Simulation summary

r²SCAN run on Hf2CN (space group R-3m), (11-20) plane strained biaxially by +1% finished: density of states within about 0.2 eV of the Fermi level = 0.216 states/eV per atom, mean Fermi velocity = 9.319 10⁵ m/s, energy relative to the unstrained cell = 4.253 meV/atom, mean in-plane stress, positive in tension = 5.758 GPa
rigid-ion Morse (force field) run on MgZn3O4 (space group Cm) finished: volume = 11.7 Å³/atom
GGA-PBEsol run on Mg5S2Se2Te (space group R3m) finished: volume = 25.9 Å³/atom
SevenNet-l3i5 (machine-learned potential) run on AlPO4 (space group I-4) finished: volume = 16.3 Å³/atom [expt.: volume = 12.94 Å³/atom (diffraction)]